Computed values

Q: What does r2SCAN give for barium metatantalate in Fm-3m?
A: The V/N is 14.1 Å³ per atom.

Task: estimate the r2SCAN result for Tl3VO4 in Imm2.
Answer: V/N 19.7 Å³ per atom

Q: What does r2SCAN give for ScPt2Ga in P6_3/mmc?
A: The V/N is 17.1 Å³ per atom.

Task: estimate the PBEsol result for CuBS2 in C222.
Answer: V/N 13.8 Å³ per atom

Q: What does r2SCAN+rVV10 give for K2Pb2Te3 in I2_13?
A: The V/N is 35.4 Å³ per atom.

Q: What does r2SCAN give for Cr3GaN in P-4m2?
A: The V/N is 12.5 Å³ per atom.

Q: What does r2SCAN give for LiCaNi4 in F-43m?
A: The V/N is 13.5 Å³ per atom.

Q: What does r2SCAN+rVV10 give for TaNb2S6 in P-31m?
A: The V/N is 19.5 Å³ per atom.

Task: estimate the r2SCAN+rVV10 result for HgCdAsI2 in P2_1/c.
Answer: V/N 31.1 Å³ per atom

Q: What does r2SCAN+U give for Ag3Mn2Sb3O12 in R3?
A: The V/N is 12.8 Å³ per atom.

Task: estimate the r2SCAN+D3 result for zirconium diiodide in P-3m1.
Answer: V/N 31.2 Å³ per atom
In the lab, ZrI2 (P21/m) shows a volume of 31.61 Å³/atom (diffraction).

Task: estimate the r2SCAN result for Ba4Cu2Sc2O9 in Fmmm.
Answer: V/N 16.0 Å³ per atom